GGA-PBEsol predicts that rhombohedral Sc3InO6 (scandium indium oxide) [R3] has a calculated minimum direct band gap of 3.979 eV.
r2SCAN+D3(BJ) predicts that trigonal Se [P3121] (biaxially strained by +2% in the (0001) plane) has a calculated minimum direct band gap of 1.467 eV. Experimentally, unstrained Se (P3221) has a smallest direct gap of 1.95 eV (at an unstated temperature).